Computed values

With PET-OMat-S (machine-learned potential), we obtain for the (11-20) surface of InGaSb2 (P3m1) (d_slab = 4.5 Å) a specific surface energy of 0.3 J/m². Calculations on the (11-20) surface of CrMoCN (P3m1) (5.6 Å film) with r²SCAN (remark: doubtful: it includes the strain energy of another functional's geometry) yield a specific surface energy of 2.4 J/m². With PBEsol, we obtain for a substitutional carbon impurity at the nitrogen site (next to 3 Mo and 3 Nb) in NbMoN2 (P-6m2) (with 6.25% carbon) an a-axis lattice constant of 2.902 angstrom, a lattice parameter c of 11.30 angstrom, a mean dopant-site bond length (CN = 6) of 2.192 angstrom and a lattice volume change on a per-atom basis of 0.207 %. With rev-vdW-DF2, we obtain for Cu2ZnSnSTe3 (P1) an average DOS within approximately ±0.4 eV of the Fermi level of 0.185 states/eV per atom. With PBE, we obtain for YAl4GaN6 (C2) an enthalpy of formation of -0.9 eV/atom. Calculations on a (0001)-cut slab of Gd2O3 (t ≈ 12 Å, outermost O atoms replaced with S) with PBEsol yield a largest local magnetic moment (spin contribution) of 6.856 Bohr magnetons. Calculations on the (0 1 0) surface of orthorhombic NiGe (Pnma) (d_slab = 3.4 Å) with WC (remark: doubtful: it includes the strain energy of another functional's geometry) yield a specific surface energy of 1.6 J/m². With PET-OMAD-S (machine-learned potential), we obtain for a substitutional hafnium impurity at the niobium site in TaNbN2 (P-6m2) (1/9 substitution) a ΔE_sub of -0.7 eV. Calculations on SrSbBr (Fdd2) with PBEsol yield an atomic volume of 33 Å3/atom. With PBEsol, we obtain for a neutral oxygen vacancy (site 1 of 8) in NaV3O8 (P21/m) (48-atom simulation cell, with respect to the elemental phases) a defect formation energy of 3.9 eV. Calculations on the (0 0 1) surface of TaGaAs (C2) (d_slab = 18.0 Å) with LDA yield an average DOS within approximately ±0.2 eV of the Fermi level of 0.508 states/eV per atom. Calculations on a (001) film of WMo (about 9 Å thick ({110} on the underlying cubic axes), with Nb for the outermost Mo) with r²SCAN yield a computed band gap Eg of 0.0 eV. With PBEsol, we obtain for the (10-10) surface of AgLiCl2 (R-3m) (d_slab = 4.3 Å) an E_vac − E_CBM of 3.8 eV. Calculations on zinc-blende AlP (F-43m) with PBE yield an atomic volume of 21 Å3/atom. With WC, we obtain for a (0001)-cut slab of Sb (t ≈ 7 Å, outermost Sb atoms replaced with Bi) a computed band gap Eg of 0.0 eV. With PBE0@PBE, we obtain for the (010) surface of GeSiO4 (Cmmm) (9.3 Å film) a computed band gap Eg of 4.5 eV. Experimentally, bulk Ir (Fm-3m) has a band gap of 0 eV (a metal, no gap). With AM05, we obtain for the (0 0 1) surface of fcc Ir (d_slab = 9.7 Å) a computed band gap Eg of 0.0 eV. With PBEsol, we obtain for the (0 1 0) surface of SrSnS3 (Pnma) (d_slab = 3.9 Å) a specific surface energy of 0.3 J/m². Calculations on the (1 0 0) surface of PtNiSi2 (Pmn21) (d_slab = 7.0 Å) with PBE yield a ⟨dNN⟩ of 2.324 angstrom, a film thickness measured between the outermost atomic centers of 5.286 angstrom and a smallest interatomic separation of 2.248 angstrom. With HSE06, we obtain for a substitutional bismuth impurity at the sulfur site (next to 3 Sn) in HfSn3S8 (R-3m) (1/32 substitution) (remark: doubtful) a net spin magnetic moment per cell of 1 Bohr magnetons. As measured, MgO (Fm-3m) has a mean surface energy of 1 J/m² (298 K). Calculations on the (10-10) surface of h-BN-type MgO (d_slab = 18.3 Å) with PBE yield a specific surface energy of 1.1 J/m². Calculations on a neutral arsenic vacancy (site 3 of 3) in Ga2PAs (C2) (36-atom simulation cell, with respect to the elemental phases) with PBE yield a defect formation energy of 3.1 eV. Calculations on the (1 1 0) surface of TaW (Cmme) (d_slab = 5.2 Å) with r²SCAN yield an average DOS within approximately ±0.2 eV of the Fermi level of 1.129 states/eV per atom. With r²SCAN, we obtain for the (0001) surface of TaCo3 (R-3m) (d_slab = 16.4 Å) a magnetic moment of 0.5 μB/atom.